At the DFT (PBE) level, tetragonal HfTiC$_2$ (P4/nmm) shows a cell volume per atom of 11.5 Å^3/atom.
At the EAM (force field) level, alpha-Mg shows a cell volume per atom of 23.1 Å^3/atom. In experiments on it, the volume is 23.24 Å³/atom (diffraction).
According to PET-OMAD-S (machine-learned potential), cubic MgAg$_2$In (Fm-3m) has a cell volume per atom of 18.3 Å^3/atom.
At the MACE-MPA-0 (machine-learned potential) level, Ti$_2$CGe MAX phase (P6$_3$/mmc) (at p = 9 GPa) shows a cell volume per atom of 12.7 Å^3/atom.